| Compound | Space group | System | Method | Remark | Formation enthalpy [eV atom⁻¹] | experiment |
|---|---|---|---|---|---|---|
| CrCl$_2$ (chromium(II) chloride) | Pnnm | - | revPBE | it relaxed far from the starting structure | -1.0 | formation enthalpy -395.4 kJ/mol, or -1.366 eV/atom (orthorhombic, 298 K) |
| β-brass (CuZn) | - | - | vdW-DF-cx | - | -0.1 | formation enthalpy -23.45 kJ/mol (β′, 298 K) |
| chalcopyrite zinc germanium arsenide | - | - | LAK | - | -0.2 | formation enthalpy -73.2 kJ/mol |
| K$_2$Mg(CO$_3$)$_2$ (potassium magnesium carbonate) | R-3m | - | HSEsol | - | -2.0 | - |
| Cs2TlAgBr6 | Fm-3m | - | vdW-DF2 | - | -1.1 | - |
| yellow-phase cesium lead iodide | - | - | LDA | - | -1.0 | formation enthalpy -538.9 kJ/mol (solution calorimetry in DMSO) |
| EuF$_3$ (europium(III) fluoride) | Pnma | - | PBEsol | - | -3.7 | formation enthalpy -1584.1 kJ/mol (orthorhombic, 298.15 K) |
| CrP$_4$ (chromium tetraphosphide) | C2/c | - | PBE0 | - | -0.3 | - |
| CsH$_2$PO$_4$ (cesium dihydrogen phosphate) | P2$_1$/m | - | PBE | - | -1.8 | formation enthalpy -374 kcal/mol (298 K) |
| Pd$_2$Ga | Pnma | - | r2SCAN-L | - | -0.6 | formation enthalpy -193.2 kJ/mol (powder, direct synthesis calorimetry) |
| Heusler Pd$_2$MnSn | - | - | HSEsol | - | -0.7 | - |
| La$_3$Se$_4$ | I-43d | - | vdW-DF3-opt2 | - | -2.1 | formation enthalpy -1340 kJ/mol (298 K) |
| tetragonal Na3SbS4 | P-421c | - | BLYP | - | -0.8 | - |
| EuCdGeSe$_4$ | Ama2 | - | AM05 | - | -0.9 | - |
| AlB2-type holmium diboride | - | - | LAK | - | -0.6 | - |
| GdPt$_2$ | Fd-3m | - | PET-OMat (a learned potential that was trained on PBE), at its own relaxed structure and not DFT's | - | -1.1 | formation enthalpy -299.9 kJ/mol (powder, direct synthesis calorimetry) |
| GdIr2 | Fd-3m | on the r2SCAN structure | RPA | - | -0.8 | formation enthalpy -210 kJ/mol (powder, direct synthesis calorimetry) |
| 211 MAX phase chromium aluminum carbide | - | - | vdW-DF2 | - | -0.1 | - |
| Ag$_8$GeS$_6$ | Pna2$_1$ | - | vdW-DF2 | it relaxed far from the starting structure | -0.2 | formation enthalpy -287.9 kJ/mol (powder, 298 K, EMF with Ag4RbI5 solid electrolyte) |
| Tl$_3$VS$_4$ (thallium vanadium sulfide) | I-43m | - | RPBE | - | -0.6 | - |
| YNiGe$_3$ | Cmmm | - | BEEF-vdW | - | -0.5 | - |
| rocksalt rubidium bromide | - | - | AM05 | - | -1.7 | formation enthalpy -394.6 kJ/mol, or -2.045 eV/atom (cubic, 298 K) |
| half-Heusler TiPtSn | - | - | LDA | - | -0.9 | - |
| ilmenite NiTiO3 | R-3 | - | vdW-DF2 | - | -2.4 | formation enthalpy -1202 kJ/mol (298 K, Kubaschewski's thermochemical tables) |